Q: What does PBE+D3(BJ) give for TaW₃S₇Se (space group P3m1) (applied [11̄00]–[0001] shear of +3%)?
A: The average distance from each atom to its closest neighbor is 2.432 angstrom, the shortest Ta–neighbor distance in the first coordination shell is 2.445 angstrom and the maximum distance from Ta to its first-shell neighbors is 2.449 angstrom.

Task: estimate the GGA-PBEsol result for W₂MoSi₆ (space group C222) (+1% (010) biaxial strain).
Answer: theoretical bandgap energy 0.00 eV

Q: What does PW91 give for hcp rhenium (remark: doubtful)?
A: The mean Fermi velocity ⟨vF⟩ is 5.007 10⁵ m/s.

Q: What does GGA-PBEsol give for Ti₆CN₅ (space group C2/m) (+0.75% (100) biaxial strain)?
A: The theoretical bandgap energy is 0.00 eV.

Task: estimate the SCAN result for NiAs-type manganese(II) telluride (-2% (0001) biaxial strain).
Answer: total magnetic moment per atom 0.00 μ_B/atom

Q: What does GGA-PBEsol give for FeSb2 (space group Pnnm) (on the lattice of RuSb2)?
A: The mean density of states in a window of roughly ±0.2 eV centred on EF is 0.935 states/eV per atom, the spin polarisation in the vicinity of the Fermi level is -62.60 % and the maximum spin magnetic moment on a single atom is 0.984 μ_B.

Task: estimate the PET-OMat-S (machine-learned potential) result for rock-salt gallium(III) arsenide.
Answer: Debye temperature ΘD from the average sound velocity 218.4 K
In the lab, GaAs (F-43m) shows a Debye temperature of 344 K (0 K).

Q: What does LDA give for Ga₂AsBi (space group P4̄m2)?
A: The theoretical bandgap energy is 0.00 eV.

Q: What does PET-OMat-S (machine-learned potential) give for HfTiVN₃ (space group P3m1) (remark: without LO-TO splitting)?
A: The highest phonon wavenumber at q = 0 (without LO–TO splitting) is 555 1/cm.

Q: What does r²SCAN give for SrCo₂ (space group Fd3̄m) (at the lattice parameters of SrRh₂) (remark: without LO-TO splitting)?
A: The highest phonon wavenumber at q = 0 (without LO–TO splitting) is 187 1/cm.

Q: What does SevenNet-l3i5+D3(BJ) (machine-learned potential) give for Zn3AlGaO6 (space group R3m)?
A: The stiffness matrix element C44 is 43.49 GPa.

Q: What does MACE-MPA-0 (machine-learned potential) give for a sheet of BiSbSe3 (+1% biaxial strain in its plane) (remark: without LO-TO splitting)?
A: The highest phonon wavenumber at q = 0 (without LO–TO splitting) is 212 1/cm.

Task: estimate the r²SCAN result for ordered Cd₀.₆Zn₀.₄S₀.₆Se₀.₄ (space group Cm) (+1.5% [001] uniaxial strain).
Answer: a-axis length 13.44 angstrom, cell parameter along the b axis 4.055 angstrom, length of lattice vector c 10.21 angstrom, mass density 4.936 g/cm3, average distance from each atom to its closest neighbor 2.452 angstrom and shortest Se–neighbor distance in the first coordination shell 2.466 angstrom

Q: What does r²SCAN give for perovskite KTO?
A: The volume per atom is 12.7 Å3/atom.
As measured, it has a volume of 12.69 Å³/atom (298 K, diffraction).

Task: estimate the LDA result for MgAu₃ (space group Pm3̄m).
Answer: volume per atom 16.5 Å3/atom
In experiments on MgAu3 (Cmcm), the volume is 16.92 Å³/atom (diffraction).

Task: estimate the PW91 result for CdMgTe2 (space group R3m).
Answer: E_form -0.65 eV/atom

Task: estimate the GGA-PBE result for BaZrO₂Cl₂ (space group P4mm) (P = 8 GPa) (remark: doubtful).
Answer: hole conductivity effective mass (directional harmonic mean) 1.504 mₑ

Q: What does GGA-PBE give for Ca₃Fe₃Sb₄ (space group Fdd2)?
A: The volume per atom is 23.9 Å3/atom.

Q: What does GGA-PBE give for monoclinic cobalt diantimonide?
A: The mean density of states in a window of roughly ±0.4 eV centred on EF is 0.309 states/eV per atom.

Task: estimate the GGA-PBE result for Ga₂AlAs₃ (space group Imm2).
Answer: volume per atom 23.7 Å3/atom

Task: estimate the GGA-PBE result for YScSi₂O₇ (space group C2/m) (C2-ordered, unlike-pair fraction 67%).
Answer: electron effective mass m* 2.22 mₑ

Task: estimate the r²SCAN result for Cs3ScCl6 (space group Fm-3m) (remark: doubtful).
Answer: electron effective mass m* 2.20 mₑ

Task: estimate the GGA-PBE result for La₂FeAlO₆ (space group P4/mmm) (remark: doubtful).
Answer: maximum spin magnetic moment on a single atom 2.205 μ_B

Task: estimate the rev-vdW-DF2 result for PtReSe₄ (space group P3m1) (P = 0.5 GPa).
Answer: volume per atom 21.3 Å3/atom